When InAl3As4 (P-43m) (-1.6% uniaxial strain along [001]) is calculated with DD-r²SCANH, the theoretical minimum direct band gap is 2.182 eV.
When Na4HCl2Br (P2/m, no. 10) is calculated with PBEsol0, the theoretical minimum direct band gap is 5.547 eV.
We ran CAM-B3LYP on calcia (CaO) (at 8 GPa) and found that its theoretical minimum direct band gap is 8.987 eV. As measured, CaO (NaCl type, Fm-3m) at ambient pressure has a smallest direct gap of 6.88 eV (single crystal, 2 K, direct gap at X point).
We ran HISS on NaAg2InCl6 (R3, no. 146) (-4.5% biaxial strain in the (0001) plane) and found that its theoretical minimum direct band gap is 3.879 eV.
When Fr5CuO2Po (P4/mmm) (+1% uniaxial strain along [110]) is calculated with LC-ωPBE, the theoretical minimum direct band gap is 6.049 eV.
We ran M06-SX on orthorhombic tridymite (silicon dioxide) (C2221, no. 20) (+1.6% uniaxial strain along [100], other dimensions held) and found that its theoretical minimum direct band gap is 7.890 eV. As measured, unstrained SiO2 (P42/mnm) has an optical gap of 8.75 eV (single crystal, 290 K, optical absorption threshold).
When IGZO (InGaZnO4) (R3m, no. 160) (-3% uniaxial strain along [11-20]) is calculated with LC-ωPBE, the theoretical minimum direct band gap is 8.421 eV, the strain-induced change in total energy is 6.395 meV per atom and the uniaxial stress (+ tensile, − compressive) is -6.016 GPa. In the lab, unstrained InGaZnO4 (R-3m) shows a band gap of 3.5 eV (single crystal).
When Lu2Sc3In2N7 (R3m, no. 160) is calculated with DFT-HSE06, the theoretical minimum direct band gap is 2.334 eV.
We ran DFT (LDA) on KLiCdTe2 (P3m1, no. 156) and found that its theoretical minimum direct band gap is 0.686 eV.
When Ag3SeO4F (P-43m, no. 215) is calculated with DFT-HSE06, the theoretical minimum direct band gap is 3.053 eV.
We ran DD-PBE0 on CaTl2I4 (C2/m, no. 12) and found that its theoretical minimum direct band gap is 4.029 eV.
When Ba2SH2 (P-3m1) is calculated with r²SCANh, the theoretical minimum direct band gap is 3.396 eV.
When vacancy-ordered double perovskite cesium tin(IV) bromide (Fm-3m, no. 225) is calculated with DD-r²SCANH+SOC, the theoretical minimum direct band gap is 3.749 eV.
We ran rVV10 on HOF (P212121, no. 19) (at 3 GPa) and found that its theoretical minimum direct band gap is 3.062 eV.
When CsNaCl2 (P4/nmm, no. 129) is calculated with DFT-r2SCAN, the theoretical minimum direct band gap is 5.617 eV.
When Zr2SnGeO8 (Cmmm, no. 65) is calculated with GW (G₀W₀@r²SCAN), the theoretical minimum direct band gap is 3.554 eV.
We ran BLYP on Na2Pd3O4 (Immm, no. 71) (-1% uniaxial strain along [001]) and found that its theoretical minimum direct band gap is 0.221 eV.
When ZrSn2S3Se3 (P3m1) (+0.5% biaxial strain in the (0001) plane) is calculated with rVV10, the theoretical minimum direct band gap is 0.768 eV.
We ran DFT-HSE06 on Sb2O3 (Fdd2) and found that its theoretical minimum direct band gap is 4.374 eV. Experiment gives Sb2O3 (orthorhombic, Pccn) an optical gap of 3.3 eV.
When Cd8S6TeSe (Pm) is calculated with r²SCAN0+SOC, the theoretical minimum direct band gap is 2.743 eV.
When BaZrN2 (I-42d, no. 122) is calculated with LDA (VWN), the theoretical minimum direct band gap is 2.081 eV. Measurements on BaZrN2 (P4/nmm) find a smallest direct gap of 1.99 eV (298 K, diffuse reflectance).
When In3BP4 (Amm2, no. 38) is calculated with HISS, the theoretical minimum direct band gap is 0.986 eV.
When BaGeAs2O8 (C2/m, no. 12) (+1% biaxial strain in the (001) plane) is calculated with DFT-HSE06, the theoretical minimum direct band gap is 5.163 eV, the strain-induced change in total energy is 1.673 meV per atom and the mean biaxial stress (tension positive) is 1.873 GPa.
We ran LAK on Tl2ZnF4 (I4/mmm, no. 139) (on the lattice of K2ZnF4) and found that its theoretical minimum direct band gap is 3.994 eV.